As5 Bi3 in R3m, at a pressure of 1 GPa by PBEsol => lattice constant a 8.185 Å, lattice constant c 10.58 Å, density 8.130 g/cm³, mean distance to the nearest neighbour 2.662 Å
As1 In4 N3 in P-43m by PBE => lattice constant a 5.326 Å, density 6.335 g/cm³, mean distance to the nearest neighbour 2.279 Å, shortest distance from N to its first shell of neighbours 2.244 Å, longest distance from N to its first shell of neighbours 2.244 Å
delta3-MoN, -3% (0001) biaxial strain by PBEsol => lattice constant a 5.511 Å, lattice constant c 5.732 Å, density 9.689 g/cm³, mean distance to the nearest neighbour 2.122 Å, shortest distance from N to its first shell of neighbours 2.111 Å, longest distance from N to its first shell of neighbours 2.173 Å [observed: unstrained MoN (hexagonal): density 9.2 g/cm³ (298 K); unstrained MoN (hexagonal, N superlattice, P63mc): a = 5.725, c = 5.608 Å]
Zr8CN7 in C2/m, +1.2% uniaxial strain along [100] by PBE => lattice constant a 21.29 Å, lattice constant b 3.300 Å, lattice constant c 5.633 Å, density 7.078 g/cm³, mean distance to the nearest neighbour 2.294 Å, shortest distance from Zr to its first shell of neighbours 2.288 Å
ScAlO3 in R-3c, at 20 GPa by PBEsol => lattice constant a 5.008 Å, lattice constant c 11.95 Å, density 4.606 g/cm³, mean distance to the nearest neighbour 1.861 Å, shortest distance from Sc to its first shell of neighbours 1.995 Å, longest distance from Sc to its first shell of neighbours 1.995 Å [observed: ScAlO3 (perovskite, Pnma) at ambient pressure: density 4.28 g/cm³]
Mg2 S1 Se1 in P-4m2 by PBEsol => lattice constant a 4.098 Å, lattice constant c 5.783 Å, density 2.730 g/cm³, mean distance to the nearest neighbour 2.486 Å, shortest distance from S to its first shell of neighbours 2.464 Å, longest distance from S to its first shell of neighbours 2.464 Å
cubic BaTiO3 in Pm-3m by PBEsol => lattice constant a 3.970 Å, density 6.189 g/cm³, mean distance to the nearest neighbour 2.149 Å, shortest distance from Ti to its first shell of neighbours 1.985 Å, longest distance from Ti to its first shell of neighbours 1.985 Å [observed: a = 4.009 Å (cubic perovskite, above the Curie point), density 6.017 g/cm³ (cubic, above 393 K)]
Ba4 Hf2 O12 Ti1 Zr1 in I4mm by PBE => lattice constant a 8.336 Å, lattice constant c 8.351 Å, density 7.081 g/cm³, mean distance to the nearest neighbour 2.221 Å, shortest distance from Ti to its first shell of neighbours 1.924 Å, longest distance from Ti to its first shell of neighbours 2.124 Å
As2 Ga3 P1 in I-4m2 by PBE => lattice constant a 4.009 Å, lattice constant c 16.99 Å, density 4.743 g/cm³, mean distance to the nearest neighbour 2.444 Å
N6 Nb5 Ta1 in Imm2 by r2SCAN => lattice constant a 2.951 Å, lattice constant b 17.27 Å, lattice constant c 5.111 Å, density 9.301 g/cm³, mean distance to the nearest neighbour 2.224 Å, shortest distance from Ta to its first shell of neighbours 2.216 Å
Fe2PtNi5 in Pmm2, +3% uniaxial strain along [001] by PBEsol => lattice constant a 3.533 Å, lattice constant b 3.534 Å, lattice constant c 14.59 Å, density 10.94 g/cm³, mean distance to the nearest neighbour 2.486 Å, shortest distance from Ni to its first shell of neighbours 2.476 Å
B2 RuAl in Pm-3m, -1% uniaxial strain along [111] by PBE => lattice constant a 2.998 Å, density 7.893 g/cm³, mean distance to the nearest neighbour 2.575 Å, shortest distance from Ru to its first shell of neighbours 2.575 Å, longest distance from Ru to its first shell of neighbours 2.603 Å, mean transverse strain 0.245 % [observed: unstrained RuAl (Pm-3m): a = 2.992 Å (diffraction); unstrained RuAl (B2, Pm-3m): density 7.95 g/cm³]
Ta2 W1 in Fmmm, +1.5% [100] uniaxial strain by PBEsol => lattice constant a 3.270 Å, lattice constant b 4.592 Å, lattice constant c 13.55 Å, density 17.81 g/cm³, mean distance to the nearest neighbour 2.755 Å, shortest distance from W to its first shell of neighbours 2.755 Å
L12 TiPd3 by PBEsol => lattice constant a 3.866 Å, density 10.55 g/cm³, mean distance to the nearest neighbour 2.734 Å [observed: a = 3.82 Å (diffraction)]
Mo3 Te8 W1 in Imm2, +0.5% [100] uniaxial strain by rev-vdW-DF2 => lattice constant a 3.553 Å, lattice constant b 28.11 Å, lattice constant c 6.116 Å, density 8.115 g/cm³, mean distance to the nearest neighbour 2.731 Å, shortest distance from W to its first shell of neighbours 2.732 Å
Ge1 Nb1 Si1 Ta1 in Pmm2, at a pressure of 16 GPa by PBE => lattice constant a 3.170 Å, lattice constant b 8.026 Å, lattice constant c 4.810 Å, density 10.16 g/cm³, mean distance to the nearest neighbour 2.636 Å, mean distance from the Nb site to its 12 nearest neighbours 2.810 Å
Al2 S1 Se1 in R3m, R3m ordering, 33% unlike pairs by PBE+D3(BJ) => lattice constant a 3.637 Å, lattice constant c 47.96 Å, density 2.993 g/cm³, mean distance to the nearest neighbour 2.382 Å
Ge11Si in Cm by PBE => lattice constant a 21.07 Å, lattice constant b 4.062 Å, lattice constant c 7.026 Å, density 4.843 g/cm³, mean distance to the nearest neighbour 2.474 Å, β of the conventional cell 109.4 °
Cr1 Fe1 O3 in R32 by PBE => lattice constant a 5.020 Å, lattice constant c 13.67 Å, density 5.204 g/cm³, mean distance to the nearest neighbour 1.954 Å, shortest distance from Cr to its first shell of neighbours 1.951 Å, longest distance from Cr to its first shell of neighbours 2.030 Å [observed: Cr1 Fe1 O3 (R-3c): density 5 g/cm³]
Sc2AlGa3Sb6 in Cm, at 1.5 GPa by PBE => lattice constant a 13.00 Å, lattice constant b 5.569 Å, lattice constant c 8.491 Å, density 5.869 g/cm³, mean distance to the nearest neighbour 2.778 Å, mean distance from the Sb site to its 5 nearest neighbours 2.891 Å
Fe1 La2 Mo1 Si2 in P-4m2 by PBE => lattice constant a 4.061 Å, lattice constant c 7.748 Å, density 6.312 g/cm³, mean distance to the nearest neighbour 2.699 Å
Ge4 S1 Se3 in Pm, at a pressure of 1 GPa by rev-vdW-DF2 => lattice constant a 4.297 Å, lattice constant b 3.831 Å, lattice constant c 10.75 Å, density 5.250 g/cm³, mean distance to the nearest neighbour 2.538 Å, shortest distance from Ge to its first shell of neighbours 2.431 Å
In1 N6 Sc5 in Cmmm, +2% (100) biaxial strain by r2SCAN => lattice constant a 4.483 Å, lattice constant b 13.90 Å, lattice constant c 4.627 Å, density 4.880 g/cm³, mean distance to the nearest neighbour 2.238 Å, shortest distance from In to its first shell of neighbours 2.241 Å
Al1 Ga3 N4 in Cm, -2.4% [001] uniaxial strain by PBEsol => lattice constant a 11.62 Å, lattice constant b 3.191 Å, lattice constant c 5.345 Å, density 5.513 g/cm³, mean distance to the nearest neighbour 1.910 Å, shortest distance from N to its first shell of neighbours 1.882 Å
Ge1 Te1, two-dimensional structure by PBEsol => lattice constant a 4.174 Å, lattice constant b 4.230 Å, mean distance to the nearest neighbour 2.698 Å, height between the outermost atoms 3.032 Å, shortest distance from Ge to its first shell of neighbours 2.698 Å, longest distance from Ge to its first shell of neighbours 3.120 Å
C2 Hf5 N3 in R-3m by PBE => lattice constant a 3.243 Å, lattice constant c 39.65 Å, density 13.22 g/cm³, mean distance to the nearest neighbour 2.277 Å, shortest distance from N to its first shell of neighbours 2.262 Å, longest distance from N to its first shell of neighbours 2.328 Å
Al1 F6 K2 Na1 in Fm-3m by r2SCAN => lattice constant a 8.067 Å, density 3.063 g/cm³, mean distance to the nearest neighbour 2.063 Å [observed: a = 8.122 Å (cubic elpasolite), density 2.99 g/cm³ (elpasolite, given as specific gravity)]
Ba2 S4 Zr1 in I4/mmm, -0.5% (001) biaxial strain by PBEsol => lattice constant a 4.909 Å, lattice constant c 15.70 Å, density 4.337 g/cm³, mean distance to the nearest neighbour 2.660 Å, shortest distance from Zr to its first shell of neighbours 2.455 Å, longest distance from Zr to its first shell of neighbours 2.566 Å [observed: unstrained Ba2 S4 Zr1 (I4/mmm): a = 4.854, c = 15.911 Å (single crystal, 100 K, single-crystal X-ray diffraction)]
Al1 N5 Sc4 in R-3m, -1.2% [0001] uniaxial strain by PBEsol => lattice constant a 3.120 Å, lattice constant c 37.50 Å, density 4.362 g/cm³, mean distance to the nearest neighbour 2.183 Å, shortest distance from N to its first shell of neighbours 2.115 Å, longest distance from N to its first shell of neighbours 2.215 Å
O4 Si1 Sn1 in Cmmm, -1% (001) biaxial strain by PBEsol => lattice constant a 6.213 Å, lattice constant b 6.373 Å, lattice constant c 2.977 Å, density 5.940 g/cm³, mean distance to the nearest neighbour 1.831 Å, shortest distance from Si to its first shell of neighbours 1.743 Å
Li4Mn3O8 in R-3m by PBE+U => lattice constant a 5.739 Å, lattice constant c 15.19 Å
Cr2 Nb1 Si6 in C222 by PBE => lattice constant a 4.609 Å, lattice constant b 7.883 Å, lattice constant c 6.427 Å, density 5.197 g/cm³, mean distance to the nearest neighbour 2.484 Å, shortest distance from Cr to its first shell of neighbours 2.452 Å